With optB88-vdW, we obtain for substitutional sodium on the zirconium site (Na(Zr)) in zirconium silicide (ZrSi2) (space group No. 15) (1 of 10 replaced) (remark: doubtful: it includes the strain energy of another functional's geometry) a substitution energy of 3.25 eV.
With r2SCAN, we obtain for a neutral Ag-on-Ti antisite (next to 8 Al, 2 Ni and 2 Ti) in Ti4NiAgAl6 (space group Imm2) (24-atom cell) a density of states within about 0.4 eV of the Fermi level of 0.653 states/eV per atom.
With r²SCAN+D3(BJ), we obtain for substitutional vanadium on the niobium site in 2H-NbS2 (1 of 8 replaced) a spin polarisation near the Fermi level of -43.44 % and a largest spin moment on one atom of 1.398 μB.
With LDA, we obtain for the (10-10) surface plane of chromium germanide (CrGe) (space group No. 191) (10.0 Å slab) (remark: doubtful: it includes the strain energy of another functional's geometry) a surface energy of 2.11 J/m2.
With PET-MAD-S 1.6 (machine-learned potential), we obtain for the (110) surface plane of intermetallic SnAu (space group No. 221) (14.8 Å slab) a surface energy of 0.41 J/m2.
Calculations on the (100) surface of Mg2Cd3STe4 (space group Imm2) (4.5 Å film) with HSE06 yield an electron affinity of 3.04 eV.
With HSE06, we obtain for the (0001) surface plane of intermetallic RuNi2Cu2 (space group No. 166) (10.2 Å slab) (remark: doubtful: it includes the strain energy of another functional's geometry) a surface energy of 1.23 J/m2.
Calculations on a neutral Ga-on-Al antisite in Ga3AlNAs3 (space group Pmm2) (32-atom cell, from the pure elements) with HSE06 (remark: doubtful: it includes the strain energy of another functional's geometry) yield a formation energy of 0.95 eV.
Calculations on the (110) surface plane of intermetallic MgRuNiAl (space group No. 216) (16.8 Å slab) with optB88-vdW (remark: doubtful) yield a density of states within about 0.2 eV of the Fermi level of 0.590 states/eV per atom.
With HSE03, we obtain for substitutional iridium on the platinum site (Ir(Pt)) (site 5 of 6) in platinum palladium silicide (Pt6Pd4Si5) (space group No. 5) (1 of 12 replaced) a density of states within about 0.4 eV of the Fermi level of 0.315 states/eV per atom.
With r2SCAN, we obtain for intermetallic LaRh2 (space group No. 194) a volume of 18.8 Å³/atom. In the lab, LaRh2 (Fd-3m) shows a volume of 18.63 Å³/atom (diffraction).
Calculations on SrS6 (space group C2/c) with LDA yield a hole mass (harmonic mean over directions) of 0.397 m_e.
Calculations on MgMn2SnO6 (space group R3) with AK13 yield a largest spin moment on one atom of 4.411 μB.
Calculations on substitutional tellurium on the lead site (Te(Pb)) (site 1 of 2) in lead oxide (Pb3O4) (space group No. 55) (dopant: Te, 8.33%) with HSE06 yield a lattice constant a of 7.246 Å, a lattice constant b of 10.08 Å, a lattice constant c of 3.469 Å, a mean distance from the doped site to its 6 nearest neighbours of 2.290 Å and a change in volume per atom of 3.662 %.
Calculations on a (11-20) film of yttrium platinum telluride (Y2PtTe) (film thickness ~10 Å, plane indexed on the ordered lattice, Pd replacing the outermost Pt atoms) with LDA yield a work function of 3.34 eV.
With HSE06, we obtain for ordered LiAlSe0.5Te1.5 (space group No. 5) a computed band gap of 3.17 eV.
With PBEsol, we obtain for copper gallium sulfide (CuGaS2) (space group No. 12) a volume of 18.9 Å³/atom. Experimentally, CuGaS2 (I-42d) has a volume of 18.72 Å³/atom (diffraction).
With HSE06, we obtain for substitutional nitrogen on the oxygen site (N(O)) (site 4 of 4) in SrGa2B2O7 (space group No. 63) (dopant: N, 7.14%) a lattice constant a of 11.81 Å, a lattice constant b of 8.348 Å, a lattice constant c of 5.768 Å, a mean distance from the doped site to its nearest neighbour of 1.465 Å and a change in volume per atom of 0.805 %.
Calculations on a (11-20) film of intermetallic CoNiCu3 (roughly 7 Å in thickness, outermost Co sites occupied by Ru) with r2SCAN yield a density of states within about 0.2 eV of the Fermi level of 0.607 states/eV per atom, a spin polarisation near the Fermi level of -37.77 % and a largest spin moment on one atom of 1.936 μB.
Calculations on the (11-20) surface of HgZn2Te3 (space group P3m1) (8.8 Å film) with LDA yield an ionization energy of 5.37 eV.
With r2SCAN, we obtain for substitutional gallium on the silicon site (Ga(Si)) (3-fold site) in zirconium platinum silicide (ZrPtSi2) (space group No. 63) (1 of 36 replaced) a lattice constant a of 3.771 Å, a lattice constant b of 17.88 Å, a lattice constant c of 3.906 Å, a mean distance from the doped site to its 3 nearest neighbours of 2.379 Å and a change in volume per atom of 0.211 %.
With HISS, we obtain for a (0001) film of intermetallic Mn3Fe (~12 Å thick ({0001} of the parent hexagonal lattice), outermost Fe replaced by Ni) a work function of 4.25 eV.
Calculations on Ge substituting for As (8-fold site) in La2Ir4InAs3 (space group P-4m2) (1 in 12) with HSE06 yield a density of states within about 0.4 eV of the Fermi level of 0.365 states/eV per atom.
Calculations on intermetallic Ti2WCu (space group No. 123) with EAM (force field) (remark: doubtful: it relaxed to a cell whose proportions differ from the given one's by over 8%) yield an elastic constant C44 of 93.42 GPa, a Poisson's ratio (Hill average) of 0.319, a longitudinal speed of sound in a polycrystal of 5.238 km/s, a transverse speed of sound in a polycrystal of 2.703 km/s and an elastic Debye temperature of 358.7 K.
Calculations on the (11-20) surface plane of CrMoCN (space group No. 156) (8.3 Å slab) with LDA (remark: doubtful: it includes the strain energy of another functional's geometry) yield a surface energy of 2.95 J/m2.
Calculations on substitutional antimony on the niobium site (Sb(Nb)) in L12 NbRh3 (dopant: Sb, 11.1%) with r2SCAN yield a lattice constant a of 3.873 Å, a mean distance from the doped site to its 12 nearest neighbours of 2.776 Å and a change in volume per atom of 0.545 %.
With MACE-MPA-0 (machine-learned potential), we obtain for a neutral vacancy on the antimony sublattice (V(Sb)) in LiAcSbH (space group No. 156) (32-atom simulation cell, with respect to the elemental phases) a formation energy of 3.47 eV.
With r2SCAN, we obtain for substitutional phosphorus on the nitrogen site (P(N)) (site 2 of 3) in Nb6CN5 (space group No. 187) (1 of 20 replaced) a lattice constant a of 2.990 Å, a lattice constant c of 17.34 Å, a mean distance from the doped site to its 6 nearest neighbours of 2.349 Å and a change in volume per atom of 2.040 %.
With MACE-MPA-0 (machine-learned potential), we obtain for Ac3La (space group Pm-3m) a bulk modulus of 28 GPa.
With mBEEF, we obtain for the (100) surface plane of potassium silver vanadium oxide (KAg2VO4) (space group No. 121) (14.5 Å slab) an electron affinity of 3.99 eV.
With vdW-DF-cx, we obtain for the (10-10) surface of Sr2Ni3 (space group P-3m1) (10.5 Å film) (remark: doubtful: it includes the strain energy of another functional's geometry) a surface energy of 1.24 J/m2.
Calculations on silver aluminum gallium oxide (Ag13Al2Ga11O26) (space group No. 2) (widely separated impurity pair) with HSE06 yield a shortest distance between the two Al atoms of 5.165 Å.